DFT results

When Li8Ag4BiSb3 (P-43m) is calculated with r²SCAN with the gap of HSE06, with independent particles, the extinction coefficient k of the film at 365 nm is 2.58 and the film refractive index at 365 nm is 4.22.

We ran DFT (r2SCAN) on Li2Ca6Sc4O11 (Pmmm) and found that its ratio of the second-largest to the largest principal plasma energy is 0.85, its α_sol (flat surface) is 84 %, its visible light transmission (VLT) at 200 nm film thickness is 7 %, its localized surface plasmon resonance quality factor −ε1/ε2 at 555 nm is 0.00, its optical reflectivity at a wavelength of 555 nm is 14 % and its reflectivity difference ΔR between polarisations at λ = 555 nm is 6 points.

We ran r²SCANh on NaTaNb2O5F6 (C2/c) and found that its theoretical electronic band gap is 4.65 eV.

We ran r²SCAN+rVV10 on Rb3Tl4Br7 (Cmmm) and found that its magnetization M is 0.00 μB per atom.

When CsNbO2F2 (Amm2) is calculated with r²SCAN, of the electrons alone, at long wavelengths, the birefringence Δn is 0.314 and the index of refraction is 1.811.

We ran r²SCAN+U on CuRu3O12 (R3c) and found that its mean atomic volume is 18.6 Å3/atom.

We ran r²SCAN+U on TlPbCo2GeO4(PO4) (P21) and found that its magnetic energy difference ΔE = E_other − EFM (lowest-energy other order) is -2 meV per magnetic atom.

When ordered Sn0.25Ge0.5Si0.25 (I-42d) is calculated with DFT (r2SCAN), the lattice contribution to the thermal conductivity at 300 K, maximized over direction (Boltzmann equation, r2SCAN functional) is 30.38 W m-1 K-1.

When Cr3BeSiB4 (Imm2) is calculated with DFT (r2SCAN), the mass density is 5.19 g/cm^3, the energy above the convex hull of competing phases is 14 meV atom⁻¹, the atomization energy per atom is 5.17 eV per atom and the density of states at the Fermi level is 0.28 per eV per atom.

When Bi5V3O15 (P1) is calculated with r²SCAN+U, the enthalpy of formation is -1.87 eV per atom.

We ran r²SCAN+U on Sr2MoO4 (Immm) (remark: the magnetic order is undecided) and found that its maximum local magnetic moment is 1.01 μ_B, its magnetic polarization J is 0.00 T and its magnitude of the spin polarisation of the Fermi-level density of states is 0.00 %.

We ran DFT (r2SCAN) on Fe3Co2 (R-3m) and found that its magnetization M is 2.43 μB per atom.

We ran r²SCAN+U on alpha-copper(II) iodate and found that its mean atomic volume is 14.7 Å3/atom.

We ran hybrid DFT (HSE06) on LiLa2O2(AsO4) (P-1) and found that its theoretical electronic band gap is 5.28 eV.

We ran DFT (r2SCAN) on TaW8 (I4/mmm) and found that its compression modulus is 306 GPa.

We ran r²SCAN+rVV10 on Sc2SeS2 (Immm) and found that its magnetization M is 0.00 μB per atom.

When CuAuAs2Te2 (P21/c) is calculated with strained cells' stresses (r²SCAN+rVV10), the longitudinal modulus used as AMSET input is 62 GPa.

We ran r²SCAN with independent particles and HSE06's gap, where absorption reaches 1 per μm on Be4Si11H21 (P-1) (remark: by direct transitions alone, 0.25 eV above the indirect gap) and found that its optical absorption edge taken at α = 1 μm⁻¹ is 3.30 eV.

We ran DFT (r2SCAN) on wurtzite lanthanum nitride and found that its mean atomic volume is 21.9 Å3/atom. Experiment gives LaN (Fm-3m) a volume of 18.62 Å³/atom (diffraction).

We ran DFT (r2SCAN) on D03-ordered Fe3Co and found that its shear modulus G is 100 GPa and its modulus of elasticity is 258 GPa.

We ran DFT (r2SCAN) on the LaPrFeN2 (210) surface (Pnma) and found that its surface formation energy is 0.96 J/m2.

When Li4TeO5 (I4/m) is calculated with DFT (r2SCAN), the compression modulus is 69 GPa.

When lithium zinc iodide (Li2ZnI4) (Fd-3m) is calculated with r²SCAN+rVV10, the enthalpy of formation is -1.05 eV per atom.

We ran Boltzmann equation in PET-MAD, on a structure that the potential relaxed and DFT didn't on YScNi2SnTe (P-4m2) (temperature: 300) and found that its orientationally averaged κph at T = 300 K from the BTE with MLIP force constants is 2.45 W m-1 K-1, its BTE-calculated κ_latt in the direction of easiest heat flow at 300 K (ML interatomic potential) is 2.63 W m-1 K-1, its min. principal κL (300 K, BTE, MLIP) is 2.09 W m-1 K-1, its anisotropy factor κ_lat(max)/κ_lat(min) at T = 300 K from the BTE with MLIP force constants is 1.26, its κL,avg (300 K, isotopically pure, BTE, MLIP) is 2.48 W m-1 K-1 and its phonon ⟨Γ/ω⟩ at 300 K (MLIP, BTE) is 2.25 %.